Calculated properties

Crystal	Space group	System	Functional	Remark	Result	lab value
ordered W0.75Mo0.25 (010) surface	Immm	slab thickness = 4.5 Å	DFT-PBEsol	-	mean nearest-neighbor separation 2.581 Å; film thickness t from the outermost nuclear positions 2.083 Å; shortest interatomic contact 2.579 Å	-
AgTi2	I4/mmm	-	r2SCAN+rVV10	-	calculated bandgap 0.00 eV	-
GeC3	P-4m2	-	MACE-MPA-0 (machine-learned potential)	-	bulk modulus K 207 GPa	-
antimony tritelluride	R-3m	two-dimensional (2D) nanosheet, 2L	r2SCAN+rVV10	-	calculated bandgap 0.51 eV	bulk Sb2Te3 (R-3m): band gap = 0.28 eV
Ti3CN2 (10-10) surface	P-3m1	slab thickness = 5.2 Å	DFT (r2SCAN)	doubtful: it includes the strain energy of another functional's geometry	surface energy σ 3.21 J m⁻²	-
ordered Hf0.5Ti0.5O2 (100) surface	P-421m	slab thickness = 9.3 Å	DFT (LDA)	-	valence band maximum below the vacuum level 7.86 eV	-
AlGa2N3	P3m1	-	DFT (LDA)	-	calculated largest eigenvalue gap in the neighborhood of the Fermi level 2.319 eV; calculated E_LUMO − E_HOMO 2.319 eV	AlGa2N3 (alloy, P63mc): band gap = 4.09 eV (film, photoluminescence peak)
Pb4HgPt (100) surface	I422	slab thickness = 11.3 Å	revPBE	-	density of states within about 0.2 eV of the Fermi energy 0.544 states/eV per atom	-
InMg5 (10-10) surface	P-62m	slab thickness = 19.2 Å	PET-OMAD-S (machine-learned potential)	-	surface energy σ 0.73 J m⁻²	-
chalcopyrite CuBS2	-	chlorine atom occupying a sulfur lattice site, 1 out of 16	MS2	doubtful: it includes the strain energy of another functional's geometry	substitutional energy 1.65 eV	-
Hf2GeSiO8	I-4	tantalum atom occupying a hafnium lattice site (site 1 of 2), 1 out of 4	AM05	-	M_tot per cell 0.999 μB; largest on-site spin moment 0.672 μB	-
MoSeTe	P-6m2	-	HSE06@PBE	-	calculated largest eigenvalue gap in the neighborhood of the Fermi level 0.952 eV; calculated E_LUMO − E_HOMO 0.952 eV	-
ordered Sc0.5Ga0.5N (11-20) surface	P3m1	slab thickness = 10.2 Å	SCAN	doubtful: it includes the strain energy of another functional's geometry	surface energy σ 1.45 J m⁻²	-
alpha-titanium	P63/mmc	-	DFT-PBE	-	a-axis lattice constant 2.937 Å; length of lattice vector c 4.646 Å	a = 2.95 Å (α, 298 K)
SnNi2LaSi	I4mm	arsenic atom occupying a silicon lattice site, 1 out of 5	r2SCAN+rVV10	-	density of states within about 0.4 eV of the Fermi energy 0.659 states/eV per atom	-
Pb2Rh (101) surface	I4/mcm	slab thickness = 4.4 Å	DFT-PBEsol	-	work function Φ 4.18 eV	-
Mg3Cs3Br7Cl2	C2/m	-	revTPSS	doubtful: it includes the strain energy of another functional's geometry	ΔE_mix vs. R-3m CsMgCl3 and R-3m CsMgBr3 1.647 meV atom⁻¹	-
NaLuSSe	I41md	-	DFT-PBE	-	enthalpy of formation -1.68 eV per atom	-
HfSSe	-	neutral S-on-Se antisite in a sheet, 36-atom cell, from the pure elements	DFT (r2SCAN)	-	ΔEf -0.42 eV	-
W3S4Se2	P3m1	neutral native selenium interstitial, supercell size: 36 atoms, reference: pure elements	rev-vdW-DF2	-	ΔEf 2.73 eV	-
1T-titanium(IV) selenide	P-3m1	two-dimensional (2D) nanosheet, 4L	DFT (r2SCAN)	-	calculated bandgap 0.00 eV	TiSe2 (normal phase, 2 trilayers, P-3m1): band gap = 0.05 eV (few layers, film, 2 layers, 300 K, ARPES lineshape fitting)
ordered Ge0.5Si2.5N4	Pm	oxygen atom occupying a nitrogen lattice site (site 8 of 8), 1 out of 16	MACE-MPA-0 (machine-learned potential)	-	substitutional energy -1.86 eV	-
TaNbC2	P4/mmm	(110) surface, 8.9 Å film	r2SCAN+rVV10	doubtful: it includes the strain energy of another functional's geometry	surface energy σ 1.85 J m⁻²	-
P-gold monobromide	-	two-dimensional (2D) nanosheet, 1-layer	r2SCAN+D3(BJ)	doubtful	electron effective mass m* 1.80 m_e	-